r2SCAN run on orthorhombic MgNd2BaO5 (Immm) (remark: 4f moments left out) finished: magnetic moment = 0.00 μB/atom
r²SCAN+rVV10 run on orthorhombic iron(III) oxybromide (FeOBr) (Pca21) finished: largest atomic moment = 3.53 μB, magnetisation = 0.00 T, lead of parallel spins over the best other order = -293.7 meV per magnetic atom
PBE run on monoclinic Sn2Cr (C2/c) finished: density = 7.80 g/cm³, energy above competing phases = 131 meV/atom, cohesive energy = 3.36 eV/atom, states at Fermi level = 0.83 per eV per atom
PBE run on Mg2As2O5 (C2/c) finished: density = 3.00 g/cm³, energy above competing phases = 31 meV/atom, cohesive energy = 4.60 eV/atom
HSE06 run on tetragonal HfMgN2 (I41/amd) finished: calculated band gap = 1.78 eV
PBE run on tetragonal CrMn2O6 (P42/mnm) finished: volume = 9.4 Å³/atom
r²SCAN+U+rVV10 run on KMnCl3 (Pnma) finished: density = 2.73 g/cm³, energy above competing phases = 7 meV/atom [experiment: KMnCl3 (tetragonal perovskite): density 2.67 g/cm³ (flotation in toluene)]
HSE06 run on tetragonal ZnCdLa4O6S2 (I-4m2) finished: calculated band gap = 2.50 eV
r²SCAN+U run on tetragonal Fe2Mn5O8 (I-4m2) finished: density = 4.24 g/cm³
vdW-DF2 run on orthorhombic bromine nitrate (NO3Br) (Cmc21) finished: formation energy = -0.05 eV/atom
r²SCAN+D4 run on AuBr (Cmme) finished: volume = 28.2 Å³/atom [experiment: AuBr (I41/amd): volume 27.85 Å³/atom (diffraction)]
r²SCAN+rVV10 run on rhombohedral EuNaCl3 (R3c) finished: calculated least direct gap = 1.40 eV
r²SCAN+U run on rhombohedral FeCoCsO4 (R3) finished: calculated band gap = 1.83 eV
r2SCAN run on ScAgSn (F-43m), no spin finished: shear modulus = 41 GPa, Young's modulus = 105 GPa
PBEsol+DMFT at 600 K with a fixed double counting, paramagnetic run on orthorhombic dicobalt silicide (Co2Si) (Pnma), double counting: fixed, kelvin: 600 finished: paramagnet's gap by DMFT = 0.0 eV, mass enhancement by DMFT = 1.6, electronic heat capacity coefficient γ by DMFT, per formula unit = 14.2 mJ/(mol K²), paramagnet's largest lasting local moment along one axis by DMFT = 0.3 μB, largest instantaneous local moment along one axis by DMFT = 1.41 μB [experiment: Co2Si (Pnma): band gap 0 eV (metallic, no gap)]
r2SCAN run on cubic Pt2HfMg (Fm-3m) finished: shear modulus = 43 GPa, Young's modulus = 119 GPa
PBE0 run on orthorhombic beryllium metaphosphate (BeP2O6) (Fdd2) finished: magnetic moment = 0.00 μB/atom
r²SCAN+rVV10 run on triclinic Au2O5P (P-1) finished: calculated gap's slope with the logarithm of the volume = -0.16 eV, gap's slope with pressure = 8.5 meV per GPa, calculated least direct gap's slope with the logarithm of the volume = 0.00 eV
r2SCAN run on rhombohedral In2BiRbO6 (R-3) finished: bulk modulus = 49 GPa
PBE run on orthorhombic SnNiLu (Pnma) finished: formation energy = -0.63 eV/atom
r²SCAN+U run on orthorhombic VCaLiO4 (Cmcm) finished: formation energy = -2.81 eV/atom
r2SCAN run on hexagonal Re6TaB3 (P63mc) finished: formation energy = -0.33 eV/atom
r2SCAN run on cubic Rh3DyC (Pm-3m) finished: volume = 14.2 Å³/atom
r²SCAN+U run on Sr2FeRuO6 (P21/c) finished: density = 5.89 g/cm³, energy above competing phases = -59 meV/atom
r2SCAN run on tetragonal VFe2CuS4 (P-42m) finished: density = 3.73 g/cm³, energy above competing phases = 26 meV/atom, cohesive energy = 4.43 eV/atom
PBE run on Ta3Ru2IrB3 (Pmma) finished: formation energy = -0.60 eV/atom
r2SCAN run on rhombohedral magnesium ferrite (MgFe2O4) (R3m) finished: density = 4.50 g/cm³, energy above competing phases = 54 meV/atom, cohesive energy = 5.23 eV/atom [experiment: MgFe2O4 (spinel, Fd-3m): density 4.52 g/cm³ (given as specific gravity)]
r²SCAN+D4 run on trigonal sulphur (S) (P3121) finished: magnetic moment = 0.00 μB/atom
r2SCAN run on TaVO5 (P4/nmm) finished: magnetic moment = 0.00 μB/atom
r2SCAN run on tetragonal Pd3FeMn (I41/amd) finished: volume = 14.4 Å³/atom
r2SCAN run on hexagonal PdScGe (P-62m) finished: density = 7.25 g/cm³, energy above competing phases = -59 meV/atom, cohesive energy = 4.98 eV/atom, states at Fermi level = 0.59 per eV per atom
r2SCAN run on AlCrO2 (R-3m) finished: volume = 10.4 Å³/atom